compound  space group  system  functional  remark  volume [Å³/atom]  lab value
tetragonal Na2LiSbS4  I-4, No. 82  I-4 ordering, 33% unlike pairs  MACE-MPA-0 (machine-learned potential)  doubtful: it relaxed to a cell whose proportions differ from the given one's by over 8%  25  -
Pt3Ni5  I-4m2  -  BEEF-vdW  -  13  -
Ta5Mn3  P4/mmm  -  DFT (PBEsol)  -  15  -
trigonal Ti4Se7Te  P3m1, No. 156  -  rVV10  -  23  -
tetragonal Ba2Ca2AsBiS  I4mm, No. 107  -  MACE-MPA-0+D3(BJ) (machine-learned potential)  -  33  -
monoclinic Hf3N4  C2/m, No. 12  -  PET-MAD-S 1.6 (machine-learned potential)  -  13  Hf3N4 (I-43d): volume 10.75 Å³/atom (diffraction)
brownmillerite Ba2In2O5  -  -  DFT (PBEsol)  -  17  volume 16.97 Å³/atom (diffraction)
CuAu-type NiPt  -  -1.2% isotropic strain within the (100) plane  DFT (PBEsol)  -  13  -
hexagonal Ti6Ge2Pt  P-62m, No. 189  -  DFT (r2SCAN)  -  16  -
CsCl-type BaS  -  under an applied pressure of 6 GPa  DFT (PBEsol)  -  25  BaS (Fm-3m) at ambient pressure: volume 32.58 Å³/atom (diffraction)
orthorhombic HfS2  Pnma, No. 62  -  hybrid DFT (HSE06)  -  17  -
trigonal HfSn4Se10  P-3m1, No. 164  under uniaxial strain of -1.5% in the [1-100] direction  rev-vdW-DF2  -  26  -
rhombohedral CBrN  R3m, No. 160  -  r2SCAN+D3(BJ)+SOC  -  22  -
BC2V6  R-3  +1% biaxial strain in the (0001) plane  DFT (r2SCAN)  -  11  -
hexagonal MoP  P6_3/mmc, No. 194  -1% isotropic strain within the (0001) plane  PET-OMat-S (machine-learned potential)  -  14  unstrained MoP (P-6m2): volume 14.35 Å³/atom (diffraction)
tetragonal Ag2Li2TiS4  I-42m, No. 121  under uniaxial strain of -1% in the [001] direction  DFT (PBEsol)  -  20  -